DFT results

Task: estimate the DFT-r2SCAN result for Pd₂ScMg₂ [C2/m] (+1.6% uniaxial deformation along [001], cell otherwise fixed) (remark: without LO-TO splitting).
Answer: highest phonon wavenumber at q = 0 (without LO–TO splitting) 274 1/cm

Task: estimate the r2SCAN+D4 result for SrZnO₂ (strontium zincate) [R3̄m] (ε_biax = +2% in the (101̄0) plane).
Answer: calculated energy band gap 2.74 eV
In the lab, SrZnO2 (Pnma) shows a band gap of 3.95 eV (nanostructure, optical absorption edge).